Computed values

B1 gallium nitride, +4.5% equibiaxial strain in (110) by GFN1-xTB (tight binding) => elastic strain energy 25.73 meV atom⁻¹, mean in-plane stress (negative in compression) 7.960 GPa
AgH6IrKNa (F-43m, No. 216) by PBEsol => frequency of the highest optical mode at Γ in the computed cell 2185 cm-1
CeCoGe3 (I4mm, No. 107) by PET-OMat-S (machine-learned potential) => volume per atom 18.3 Å³/atom [measured: volume 18.34 Å³/atom (diffraction)]
Co3RhRu2Ta2 (C2/m, No. 12) by HSE06 => Debye temperature derived from elastic moduli 477.5 K
Cu4Pd (I4/m, No. 87), uniaxial strain ∥ [001]: +2.25%, transverse dimensions constant by HSE12s => electronic density of states near the Fermi level (within about 0.2 eV) 0.236 states/eV per atom, elastic strain energy 2.903 meV atom⁻¹, σ_uniaxial (tensile > 0) 3.230 GPa
Ag3K3Sb2 (R-3m, No. 166) by HSE06 (remark: doubtful) => m_e* 0.29 mₑ
CN4Si2 (Aea2, No. 41) by HSE06 => volume per atom 13.2 Å³/atom
HfZr2GeO8 (Cmm2), on the lattice of HfTi2GeO8 by PBEsol (remark: without LO-TO splitting) => highest-frequency Γ mode without LO–TO splitting 909 cm-1
Al6O12W (R-3, No. 148), external pressure of 2 GPa by r2SCAN (remark: without LO-TO splitting) => highest-frequency Γ mode without LO–TO splitting 908 cm-1
pyrite-type N2Si, +1.2% equibiaxial strain in (001) by r2SCAN (remark: without LO-TO splitting) => highest-frequency Γ mode without LO–TO splitting 1002 cm-1
BeSb2Si (I-42d, No. 122) by PBEsol => volume per atom 24.3 Å³/atom
AlC2O6Rb (R-3, No. 148) by DD-r²SCANH => calculated bandgap energy 9.33 eV
HfAlC2 (P4/mmm), -1.2% uniaxial strain along [001] by MS0 => electronic density of states near the Fermi level (within about 0.2 eV) 0.565 states/eV per atom, average electron speed at the Fermi level 4.686 10⁵ m/s, elastic strain energy 1.395 meV atom⁻¹, σ_uniaxial (tensile > 0) -3.372 GPa
Ni3Sn (I4/mmm, No. 139), -1% equibiaxial strain in (110) by rev-vdW-DF2 => electronic density of states near the Fermi level (within about 0.2 eV) 0.616 states/eV per atom, average electron speed at the Fermi level 4.175 10⁵ m/s
K2Se4TaTl (I-42m, No. 121) by MACE-MPA-0 (machine-learned potential) => volume per atom 32.7 Å³/atom
AcLuS3 (Cmcm, No. 63) by MACE-MPA-0 (machine-learned potential) => G_VRH 35.36 GPa, polycrystalline Young's modulus (Hill) 91.31 GPa, Hill-averaged Poisson ratio 0.291, longitudinal wave speed c_L in a polycrystal 4.228 km s⁻¹, polycrystalline transverse sound velocity 2.295 km s⁻¹, Debye temperature derived from elastic moduli 262.0 K
InGaP2 (C2/m) by PBEsol => electronic density of states near the Fermi level (within about 0.4 eV) 0.479 states/eV per atom, frequency of the highest optical mode at Γ in the computed cell 257.0 cm-1
Ge2MgRu2 (I4/mmm, No. 139) by N12 (remark: without LO-TO splitting) => highest-frequency Γ mode without LO–TO splitting 302 cm-1
AuIrO2 (P6_3/mmc, No. 194) by LDA+U (remark: without LO-TO splitting) => highest-frequency Γ mode without LO–TO splitting 670 cm-1
C2GaGeV4 (P-6m2, No. 187) by LDA => volume per atom 11.3 Å³/atom
AlMo7 (Cmmm, No. 65) by HSE06 => volume per atom 15.3 Å³/atom
BeZnGe2P2As2 (P1) by HSE06 => mass density 4.498 g/cm^3, mean NN distance 2.269 Å, cell parameter a 5.427 Å, b 5.428 Å, c-axis length 6.619 Å, average distance d_avg from Be to the 4 nearest atoms 2.233 Å
InGa3Al2As6 (Pmm2), on the lattice of InGa3Al2P6 by HSE06 => calculated bandgap energy 1.64 eV
Al5Co2Ru3 (P2/m, No. 10) by r²SCAN+rVV10 => electronic density of states near the Fermi level (within about 0.2 eV) 0.598 states/eV per atom